Formula  Symmetry  Case  Method  Remark  Result  experiment
AlBiInP  #156  -  AM05  -  density of states within about 0.2 eV of the Fermi level 0.243 states/eV per atom; mean Fermi velocity 3.405 10⁵ m/s  -
HfPtGe  P63mc  -  PET-MAD-S 1.6 (machine-learned potential)  -  elastic Debye temperature 251.2 K  -
Hf2S3  C2/m  -  r2SCAN  -  reflectance at 589 nm 45.59 %; refractive index at 589 nm 1.311; extinction coefficient at 589 nm 2.073; refractive index at 193 nm 2.348; extinction coefficient at 193 nm 1.631  -
lead ferrotantalate (Pb2FeTaO6)  #25  -  PET-OMat-S (machine-learned potential)  not the ground state  volume 13.4 Å³/atom  -
C6Ge6Si3Sn  #6  (001) in-plane biaxial strain of +2%, no out-of-plane cell relaxation  r2SCAN  doubtful: two programs disagree under PBEsol  energy relative to the unstrained cell 12.65 meV/atom  -
strontium metatantalate (SrTa2O6)  #123  +2% (001) biaxial strain  HSE06  -  onset of strong absorption (10 per μm) 4.681 eV; reflectance at 589 nm 12.30 %; refractive index at 589 nm 2.080; extinction coefficient at 589 nm 0.000; refractive index at 193 nm 2.247; extinction coefficient at 193 nm 1.074  -
Ni4Sn4Y3  #71  -  MACE-MPA-0 (machine-learned potential)  -  energy of formation -0.59 eV/atom  -
GeLa4Se2Te  #139  -  SevenNet-0 (machine-learned potential)  without LO-TO splitting  top optical phonon 185 cm-1  -
Al6Cu5Ru  #65  -  PBEsol  -  energy of formation -0.32 eV/atom  -
EuZn  #62  constrained to the EuAg lattice  HSE12s  -  net moment 3.76 μB/atom  -
C6H18N8O6S2  #2  -3.6% (001) biaxial strain  r2SCAN+D3(BJ)  doubtful  hole mass (harmonic mean over directions) 5.545 m_e  -
ZrAgAl  P-62m  -  PET-MAD-S 1.6 (machine-learned potential)  -  volume 18.7 Å³/atom  -
N3Sc2Sn  #164  -  PET-OMAD-S (machine-learned potential)  -  volume 11.6 Å³/atom  -
AgAsSr  #71  -  PET-MAD-S 1.6 (machine-learned potential)  -  bulk modulus 50 GPa  -
BaAgNaSe2  Cmme  -  HSE12+SOC  -  lowest optical phonon at the zone centre (negative if imaginary) -106.0 cm⁻¹  -
Be2SnGePAs3  P1  at 1 GPa  r2SCAN50  -  calculated smallest direct gap 3.543 eV  -
Co2V3  #15  -  BEEF-vdW  -  density of states within about 0.2 eV of the Fermi level 1.285 states/eV per atom  -
trigonal elemental selenium  #152  +3% [11-20] uniaxial strain  vdW-DF2  doubtful  hole mass (harmonic mean over directions) 0.436 m_e  unstrained Se (trigonal, P3121): hole mass = 1.4 m_e (density-of-states)
GeHfO8Zr2  #139  -  GW (G0W0@r2SCAN)  -  calculated smallest direct gap 0.963 eV; median energy of the optical transitions 9.145 eV  -
Cl4Sb4Se3Te  #156  constrained to the Sb4TeSe3Br4 lattice  HSE06+D3  -  mean distance to the nearest neighbour 2.662 Å; mean distance from the Cl site to its 3 nearest neighbours 2.919 Å  -
CSe2  Pbcn  at 3 GPa  DD-RSH-CAM  -  calculated band gap 2.49 eV  -
Al4NP2Sb  #1  -  PET-OMAD-S (machine-learned potential)  -  volume 20.0 Å³/atom  -
CdF3Na  #221  -  G0W0+BSE  -  binding energy of the lowest direct exciton 1.623 eV; energy of the lowest bright exciton 6.249 eV; onset of strong absorption (10 per μm) 6.017 eV; reflectance at 589 nm 3.403 %; refractive index at 589 nm 1.452  -
beta-wolfram  -  -2% [111] uniaxial strain  GFN1-xTB (tight binding)  -  volume 17.7 Å³/atom  unstrained W (Pm-3n): volume = 16.42 Å³/atom (diffraction)
MgSnGeO5  C2/c  -  SevenNet-l3i5 (machine-learned potential)  -  lowest optical phonon at the zone centre (negative if imaginary) -103.0 cm⁻¹  -
NiZn4Zr5  #123  +1.6% (001) biaxial strain  r2SCAN  -  lattice constant a 3.347 Å; lattice constant c 16.17 Å; density 7.117 g/cm³; mean distance to the nearest neighbour 2.856 Å; shortest distance from Ni to its first shell of neighbours 2.806 Å; longest distance from Ni to its first shell of neighbours 2.806 Å  -
As5Ga2In3  #123  -  r2SCAN  -  energy of formation 0.04 eV/atom  -
BeCdO4Si  #82  -  SevenNet-0+D3(BJ) (machine-learned potential)  -  lowest optical phonon at the zone centre (negative if imaginary) 118.1 cm⁻¹  -
GaInN2Ti6  #123  -  vdW-DF2  -  reflectance at 589 nm 58.61 %; refractive index at 589 nm 3.679; extinction coefficient at 589 nm 3.696; refractive index at 193 nm 0.824; extinction coefficient at 193 nm 2.116  -
Cu7Si2  P-3m1  at 12 GPa  HSEsol  -  calculated band gap 0.00 eV  -
CoCuIrW  #216  -  MGGAC  doubtful  net moment 0.29 μB/atom  -
NaMoIn2F6  P4/mmm  P4/mmm order with 67% unlike pairs  LDA  doubtful: it includes the strain energy of another functional's geometry  energy relative to the Fm-3m order 68.26 meV/atom  -